Simulation summary

Ca2Ir4ZnSi3 (P-4m2), using the Ca2Ir4ZnGe3 cell parameters
functional: TM
density of states within about 0.2 eV of the Fermi energy: 0.343 states/eV per atom

La3Sn4Ge2 (C2/m), using the La3Al4Ge2 cell parameters
functional: DFT (r2SCAN)
density of states within about 0.2 eV of the Fermi energy: 0.573 states/eV per atom

TaMoSSe3 (P3m1)
functional: r2SCAN+rVV10
density of states within about 0.2 eV of the Fermi energy: 0.475 states/eV per atom

TiNi2Pt (P4/mmm), (001) biaxial strain, ε = -1.5%
functional: optB88-vdW
remark: doubtful: the average over energy may be far from the value at the Fermi level itself, and can even change the other way
density of states within about 0.2 eV of the Fermi energy: 0.278 states/eV per atom

MnS2 (P63mc), (0001) biaxial strain, ε = -3.6%
functional: optPBE-vdW
density of states within about 0.2 eV of the Fermi energy: 0.423 states/eV per atom
spin polarisation in the vicinity of the Fermi level: -22.94 %
largest local spin magnetic moment μ_spin: 2.682 μB
half-trace of the in-plane stress tensor (compression negative): -3.559 GPa
experiment: unstrained MnS2 (pyrite, Pa-3): ordered moment 5 μB (for Mn)

In4AlN4Sb (R3m), +1% biaxial strain in the (0001) plane
functional: DFT (LDA)
density of states within about 0.2 eV of the Fermi energy: 0.157 states/eV per atom

PtAg3 (P63/mmc), input structure in space group P63/mmc
functional: r2SCAN+SOC
density of states within about 0.2 eV of the Fermi energy: 0.290 states/eV per atom
E − E(I4/mmm): 130.1 meV atom⁻¹

CaAu4In2Sn (R-3m)
functional: v2-sregTM
density of states within about 0.2 eV of the Fermi energy: 0.365 states/eV per atom

γ′-Ni3Al (Pm-3m)
functional: DFT-PBEsol
density of states within about 0.2 eV of the Fermi energy: 0.897 states/eV per atom
average band velocity magnitude at EF: 2.374 10⁵ m/s
spin polarisation in the vicinity of the Fermi level: -37.76 %
largest local spin magnetic moment μ_spin: 0.254 μB
experiment: ordered moment 0.075 μB (cubic Cu3Au type (L1_2), for Ni, magnetisation)

CuOF (C2/m)
functional: r2SCAN+D3(BJ)
remark: doubtful
density of states within about 0.2 eV of the Fermi energy: 0.247 states/eV per atom
spin polarisation in the vicinity of the Fermi level: -99.25 %

CS2 (P63/mmc), at 1.5 GPa
functional: HSE06+D3(BJ)
density of states within about 0.2 eV of the Fermi energy: 0.386 states/eV per atom
enthalpy difference with respect to the Pnma structure: 1430 meV atom⁻¹

Ti3Nb2Ru3 (Cmmm)
functional: vdW-DF-cx
density of states within about 0.2 eV of the Fermi energy: 0.727 states/eV per atom

CdMoN2 (P63mc)
functional: DFT-PBEsol
density of states within about 0.2 eV of the Fermi energy: 0.155 states/eV per atom

TaF4 (I4/mmm)
functional: TASK
density of states within about 0.2 eV of the Fermi energy: 0.284 states/eV per atom

Pt2Pd2Co5 (C2/m)
functional: DFT-PBEsol
density of states within about 0.2 eV of the Fermi energy: 0.977 states/eV per atom
spin polarisation in the vicinity of the Fermi level: -62.68 %
largest local spin magnetic moment μ_spin: 1.835 μB

SnCdTeSe (P4/mmm), at 2 GPa
functional: DFT (LDA)
density of states within about 0.2 eV of the Fermi energy: 0.179 states/eV per atom
average band velocity magnitude at EF: 7.755 10⁵ m/s

RuBi2AlO6 (R-3)
functional: DFT-PBEsol
density of states within about 0.2 eV of the Fermi energy: 0.446 states/eV per atom
spin polarisation in the vicinity of the Fermi level: -86.11 %
modulus of rigidity (Hill average): 59.24 GPa
modulus of elasticity (Hill average): 158.2 GPa
largest local spin magnetic moment μ_spin: 0.618 μB
polycrystalline Poisson's ratio ν (Hill average): 0.335

Ag5Pt4Ni (Pmmm)
functional: r2SCAN+rVV10
density of states within about 0.2 eV of the Fermi energy: 0.558 states/eV per atom
spin polarisation in the vicinity of the Fermi level: -23.59 %
largest local spin magnetic moment μ_spin: 0.964 μB

FeCoPd6 (P4/mmm), at 10 GPa
functional: DFT-PBEsol
density of states within about 0.2 eV of the Fermi energy: 1.272 states/eV per atom
spin polarisation in the vicinity of the Fermi level: -59.91 %
largest local spin magnetic moment μ_spin: 3.211 μB

AgTi4 (R-3m)
functional: DFT-PBEsol
density of states within about 0.2 eV of the Fermi energy: 1.333 states/eV per atom
modulus of rigidity (Hill average): 30.02 GPa
modulus of elasticity (Hill average): 82.86 GPa
elastic stiffness constant C11: 175.4 GPa
elastic stiffness constant C12: 95.51 GPa
elastic stiffness constant C13: 69.98 GPa

Mn2CoSi (F-43m)
functional: rSCAN
density of states within about 0.2 eV of the Fermi energy: 0.913 states/eV per atom
average band velocity magnitude at EF: 2.892 10⁵ m/s
spin polarisation in the vicinity of the Fermi level: -57.94 %
largest local spin magnetic moment μ_spin: 3.501 μB

CuInSe2 (R-3m)
functional: PBEsol+SOC
density of states within about 0.2 eV of the Fermi energy: 0.488 states/eV per atom
average band velocity magnitude at EF: 4.577 10⁵ m/s

TiFe2In (P4/mmm)
functional: hybrid DFT (HSE06)
remark: doubtful
density of states within about 0.2 eV of the Fermi energy: 0.339 states/eV per atom
spin polarisation in the vicinity of the Fermi level: -40.39 %
largest local spin magnetic moment μ_spin: 2.935 μB

SnBiS (C2/m), at 6 GPa
functional: r2SCAN+rVV10
density of states within about 0.2 eV of the Fermi energy: 0.203 states/eV per atom